First-principles data

Calculations on Mn2Zn4Ba2As2Te5 (space group I-4m2) with r2SCAN+rVV10 yield an E_f of -0.8 eV per atom.
With r2SCAN+rVV10, we obtain for MoPNSe3 (space group Pmma) an E_f of -0.2 eV per atom.
Calculations on V6Cu2O15 (space group P-1) with r²SCAN yield an E_f of -2.3 eV per atom.
Calculations on Mo2Se5 (space group C2/m) with r2SCAN+rVV10 yield an E_f of -0.6 eV per atom.
Calculations on LaYIrO5 (space group C2/m) with r2SCAN+rVV10 yield an E_f of -2.7 eV per atom.
In the lab, GeS2 (P21/c) shows a formation enthalpy of -125 kJ/mol, or -0.431 eV per atom (at 298 K, by fluorine bomb calorimetry). Calculations on GeS2 (space group P1) with HSE yield an E_f of -0.4 eV per atom.
With r2SCAN+rVV10, we obtain for Nb2SeO6 (space group Immm) an E_f of -2.1 eV per atom.
Calculations on Y3B (space group Pmma) with r²SCAN yield an E_f of -0.2 eV per atom.
Calculations on NbFe2C2 (space group P-3m1) with r²SCAN yield an E_f of 0.0 eV per atom.
Calculations on FeCo2Si5 (space group R-3m) (no spin) with r²SCAN yield an E_f of -0.3 eV per atom.
When MgS (rock-salt, Fm-3m) is measured, the formation enthalpy is -351 kJ/mol (298 K). Calculations on MgS (space group I4cm) with r²SCAN yield an E_f of -1.6 eV per atom.
Calculations on Ti7B3 (space group P21/m) with r²SCAN yield an E_f of -0.5 eV per atom.